WMoGeSi₃ (space group No. 38) | PBEsol | a: 4.556 Å | b: 4.562 Å | unit-cell edge length c: 7.911 Å
Ga2AsSb (space group P3m1) | r2SCAN | a: 4.164 Å | unit-cell edge length c: 6.879 Å
BiSbTe₃ (space group No. 12) | PBE+D3(BJ) | a: 7.499 Å | b: 4.329 Å | unit-cell edge length c: 20.19 Å
Hf₂S (space group No. 194) | PBE | a: 3.382 Å | unit-cell edge length c: 11.79 Å | theoretical density: 11.06 g/cm³ | average nearest-neighbor distance: 2.628 Å | minimum atomic pair distance r_min: 2.628 Å; vs observed: a = 3.37, c = 11.79 Å (X-ray diffraction), density = 11 g/cm³ (x-ray)
paraelectric SbSI, Si-on-Sb substitution, 1 in every 8 substituted | r2SCAN+D3(BJ) | a: 8.665 Å | b: 4.065 Å | unit-cell edge length c: 10.28 Å | ⟨d⟩ from the doped site to its 3 NNs: 2.181 Å | relative change in volume per atom: 0.112 %
Y₃Si₂I (space group No. 164) | PBEsol | a: 4.135 Å | unit-cell edge length c: 10.61 Å | theoretical density: 4.755 g/cm³ | average nearest-neighbor distance: 2.878 Å | minimum atomic pair distance r_min: 2.772 Å
Ru₂IrCo (space group No. 139) | PBE | a: 3.723 Å | unit-cell edge length c: 7.608 Å | theoretical density: 14.28 g/cm³ | average nearest-neighbor distance: 2.632 Å | minimum atomic pair distance r_min: 2.632 Å
BaPbTi2O6 (space group Pmm2) | PBE | a: 3.908 Å | b: 7.807 Å | unit-cell edge length c: 4.545 Å | theoretical density: 6.421 g/cm³ | average nearest-neighbor distance: 2.026 Å | average distance between Ba and its 8 nearest neighbours: 2.779 Å
Sn2GeSi3N8 (space group Imm2) | PBE | a: 5.895 Å | b: 5.947 Å | unit-cell edge length c: 8.322 Å
GaAl₂N₃ (space group No. 8) | PBE | a: 11.58 Å | b: 3.159 Å | unit-cell edge length c: 7.477 Å | theoretical density: 4.165 g/cm³ | average nearest-neighbor distance: 1.912 Å | β (conventional cell): 104.9 °
Hf₂Sn₂Se₃S₅ (space group No. 1), P-on-S substitution (site 1 of 5), 1 in every 10 substituted | PBE+D3(BJ) | a: 3.696 Å | b: 6.391 Å | unit-cell edge length c: 12.23 Å | ⟨d⟩ from the doped site to its 3 NNs: 2.561 Å | relative change in volume per atom: -2.186 %
ZrS (space group No. 194) | r2SCAN | a: 3.404 Å | unit-cell edge length c: 7.065 Å | theoretical density: 5.776 g/cm³ | average nearest-neighbor distance: 2.642 Å | minimum atomic pair distance r_min: 2.642 Å
InGaN₂ (space group No. 156) | PBEsol | a: 3.350 Å | unit-cell edge length c: 5.492 Å | theoretical density: 6.610 g/cm³ | average nearest-neighbor distance: 1.993 Å | average distance between In and its 4 nearest neighbours: 2.115 Å
PbSn₅O₆ (space group No. 99) | rev-vdW-DF2 | a: 3.871 Å | unit-cell edge length c: 14.72 Å
orthorhombic ZnSiN₂ | r2SCAN | a: 5.237 Å | b: 6.257 Å | unit-cell edge length c: 5.025 Å | theoretical density: 4.900 g/cm³ | average nearest-neighbor distance: 1.813 Å | minimum atomic pair distance r_min: 1.735 Å; vs observed: a = 5.246, b = 6.28, c = 5.022 Å (powder XRD, on the paper's own axes)
Ga₂AlN₂P (space group No. 8), Si-on-Ga substitution (site 2 of 4), 1 in every 8 substituted | PBE | a: 18.73 Å | b: 3.391 Å | unit-cell edge length c: 5.921 Å | ⟨d⟩ from the doped site to its 4 NNs: 1.936 Å | relative change in volume per atom: 2.932 %
HgInGaSe₄ (space group No. 5) | r2SCAN | a: 8.218 Å | b: 11.40 Å | unit-cell edge length c: 5.812 Å | theoretical density: 6.044 g/cm³ | average nearest-neighbor distance: 2.489 Å | average distance between In and its 4 nearest neighbours: 2.613 Å
Ga₃AlAs₄ (space group No. 38) | PBEsol | a: 4.025 Å | b: 8.047 Å | unit-cell edge length c: 11.37 Å
moganite (SiO₂) | PBEsol | a: 13.90 Å | b: 4.929 Å | unit-cell edge length c: 8.795 Å | theoretical density: 2.552 g/cm³ | average nearest-neighbor distance: 1.620 Å | β (conventional cell): 128.9 °; vs observed: SiO2 (hexagonal quartz-like): density = 2.65 g/cm³
TaMoSe₄ (space group No. 12) | PBE+D3(BJ) | a: 25.76 Å | b: 3.351 Å | unit-cell edge length c: 5.821 Å | theoretical density: 8.039 g/cm³ | average nearest-neighbor distance: 2.553 Å | β (conventional cell): 102.9 °
Zn₂Mn₃O₈ (space group No. 186) | PBE | a: 5.801 Å | unit-cell edge length c: 9.404 Å
Hf₂SnTe₆ (space group No. 164) | PBE+D3(BJ) | a: 3.960 Å | unit-cell edge length c: 19.68 Å
Ga₂AlSb₃ (space group No. 156) | PBE | a: 4.394 Å | unit-cell edge length c: 10.75 Å
Ga₃AlSb₄ (space group No. 6), Ge-on-Al substitution (site 1 of 2), 1 in every 4 substituted | PBE | a: 10.48 Å | b: 4.401 Å | unit-cell edge length c: 10.47 Å | ⟨d⟩ from the doped site to its 4 NNs: 2.750 Å | relative change in volume per atom: 0.618 %
Sc₂AlInN₄ (space group No. 25), C-on-N substitution (site 2 of 4), 1 in every 16 substituted | LDA (remark: doubtful: the cells may differ in a second way, such as a distortion that only some of them made, so their differences needn't come from the stated change) | a: 3.122 Å | b: 4.460 Å | unit-cell edge length c: 6.174 Å | ⟨d⟩ from the doped site to its 6 NNs: 2.187 Å | relative change in volume per atom: 0.776 %
LaCu₂ (space group No. 191) | PBEsol | a: 4.279 Å | unit-cell edge length c: 3.741 Å | theoretical density: 7.445 g/cm³ | average nearest-neighbor distance: 2.680 Å | minimum atomic pair distance r_min: 2.471 Å; vs observed: a = 4.346, c = 3.807 Å (diffraction)
Ga2TeSe (space group P-6m2) | PBE+D3(BJ) | a: 3.935 Å | unit-cell edge length c: 16.28 Å
Si2N2O (space group Cmc21) | LDA | a: 8.887 Å | b: 5.495 Å | unit-cell edge length c: 4.844 Å | theoretical density: 2.813 g/cm³ | average nearest-neighbor distance: 1.662 Å | minimum atomic pair distance r_min: 1.625 Å; vs observed: a = 8.871, b = 5.491, c = 4.85 Å (diffraction, on the paper's own axes), density = 2.81 g/cm³ (orthorhombic, theoretical density)
Hf₂Ti₂CN₃ (space group No. 166), P-on-N substitution (next to 3 Hf and 3 Ti), 16.7% P doping | PBEsol | a: 3.141 Å | unit-cell edge length c: 31.44 Å | ⟨d⟩ from the doped site to its 6 NNs: 2.536 Å | relative change in volume per atom: 6.223 %
LiSbTe₂ (space group No. 113), Br-on-Te substitution, 1 in every 16 substituted | PBEsol | a: 7.361 Å | unit-cell edge length c: 4.304 Å | ⟨d⟩ from the doped site to its 5 NNs: 2.983 Å | relative change in volume per atom: 0.232 %
CaMgZn₄As₄ (space group No. 10) | PBEsol | a: 6.803 Å | b: 4.081 Å | unit-cell edge length c: 7.045 Å
beta-PbO (space group No. 57), In-on-Pb substitution, 1 in every 16 substituted | rVV10 | a: 5.906 Å | b: 5.583 Å | unit-cell edge length c: 4.824 Å | ⟨d⟩ from the doped site to its 4 NNs: 2.270 Å | relative change in volume per atom: -0.481 %